Computed values

GeSnN2 (R-3m, No. 166) (at 7.5 gigapascals) was studied in DFT (r2SCAN), where its calculated band gap equals 0.00 eV.
Within GW (G₀W₀@PBE), cubic perovskite strontium tin oxide is found to have a calculated band gap of 2.97 eV. Experiment gives SrSnO3 (Pnma) a band gap of 4.1 eV.
TaWNi6 (P-6m2) (-1.6% biaxial strain in the (0001) plane) was studied in LAK, where its calculated band gap equals 0.00 eV.
MgNiTi2O6 (R3, No. 146) (+2% biaxial (0001) strain at constant perpendicular cell length) was studied in hybrid DFT (HSE06), where its calculated band gap equals 4.44 eV.